SbTiO₃ (11-20) (R3m, #160), t_film = 8.5 Å
functional: r²SCAN
remark: doubtful
surface energy σ: 0.31 J m-2

bismuth telluroiodide (P3m1, #156)
functional: PET-OMAD-S+D3(BJ) (machine-learned potential)
mean atomic volume: 34.2 A^3/atom

manganese(II) sulfide (R-3m, #166), selenium replacing sulfur (Se_S), 1-in-14 replacement
functional: GGA-PBEsol
net μ_spin per cell: 0.000 Bohr magnetons
largest local spin magnetic moment μ_spin: 3.946 Bohr magnetons

zincblende beryllium telluride
functional: GGA-PBEsol
mean atomic volume: 22.0 A^3/atom

RuNiAl3 (I4mm), (110) surface, 6.5 Å film
functional: r²SCAN
electron work function: 4.68 eV

HgZn3S4 (P-4m2), Sb substituting for Hg, under +1.2% of biaxial strain in the (001) plane (on the ordered crystal's own axes), 1 in 4
functional: GGA-PBEsol
remark: doubtful: the moment doesn't fit the electron count, so bands are partly filled on this k-mesh
computed largest energy gap near the Fermi level: 0.923 eV
computed energy gap between occupied and unoccupied states: 0.000 eV

EuAg₅ (P6/mmm, #191)
functional: GGA-PBEsol
formation energy per atom: -0.17 eV/atom

NaTl-type LiZn (Fd-3m), (111) surface, 14.2 Å film
functional: r²SCAN
electron work function: 2.95 eV

GeSc₂Te₄ (100) (I-4m2, #119), t_film = 8.7 Å
functional: HSE
computed band-gap energy: 1.09 eV

3R-molybdenum disulphide, isolated sheet, number of layers: 3
functional: LDA
remark: doubtful
ionization potential: 5.61 eV
expt.: MoS2 (2H monolayer, P63/mmc): ionisation energy 6.02 eV (monolayer, UPS)

HfW (Pm-3m)
functional: GGA-PBEsol
formation energy per atom: 0.20 eV/atom

CoPt₂NiSi₂ (11-20) (R3m, #160), t_film = 3.8 Å
functional: GGA-PBEsol
surface energy σ: 2.05 J m-2

ordered Bi₂Te₀.₅Se₂.₅ (R3m, #160)
functional: PBE+D3(BJ)
shear modulus (VRH average): 24.29 GPa
Hill-averaged Young's modulus: 60.69 GPa
Poisson's ratio νH in the Hill approximation: 0.250

AuAg (R-3m), (10-11) surface, 5.0 Å film
functional: GGA-PBE
average nearest-neighbor distance ⟨dNN⟩: 2.781 Å
slab thickness between the outermost nuclei: 3.204 Å
separation of the closest pair of atoms: 2.777 Å

vulcanite CuTe (Pmmn), sheet, 4 layers
functional: r²SCAN+D3(BJ)
average nearest-neighbor distance ⟨dNN⟩: 2.583 Å
vertical height h between the lowest and highest atoms: 24.91 Å
mean interlayer distance: 7.029 Å

pyrite-type germania, neutral vacancy on the germanium sublattice (V_Ge), calculated in a cell of 24 atoms
functional: GGA-PBE
net μ_spin per cell: 4 Bohr magnetons
largest local spin magnetic moment μ_spin: 0.359 Bohr magnetons

antimony triselenide (Pnma, #62), isolated sheet, 1L nanosheet
functional: LDA
conduction band minimum below the vacuum level: 4.70 eV
expt.: Sb2Se3 (Pnma): electron affinity 4.15 eV

LaAlO3 (Imma)
functional: GGA-PBEsol
static εr: 26.3
expt.: LaAlO3 (phase not stated): static permittivity 25

In2GaAl2P5 (R3m), (11-20) surface, 4.0 Å film
functional: GGA-PBEsol
ionization potential: 5.71 eV

tungsten mononitride (P6₃/mmc, #194), neutral vacancy on the tungsten sublattice (V_W) (site 2 of 2), calculated in a cell of 32 atoms
functional: r²SCAN
density of states within about 0.4 eV of the Fermi energy: 0.302 states/eV per atom

lithium chloride, (10-10)-cut slab, ~14 Å thick
functional: revPBE+D3(BJ)
ionization potential: 7.09 eV

monoclinic sodium hydroxide (010) (P2₁/m, #11), t_film = 5.1 Å
functional: r²SCAN
conduction band minimum below the vacuum level: 1.36 eV

rock-salt ScN (Fm-3m), (110) surface, 12.8 Å film
functional: GGA-PBE
computed band-gap energy: 0.21 eV
expt.: bulk ScN (Fm-3m): band gap 0.9 eV

Sn₄As₃ (R-3m, #166), neutral vacancy on the tin sublattice (V_Sn) (3-fold site), calculated in a cell of 28 atoms
functional: r²SCAN
avg. 1NN radial relaxation around the defect (+ outward, − inward): 0.108 Å
largest displacement of a host atom: 0.322 Å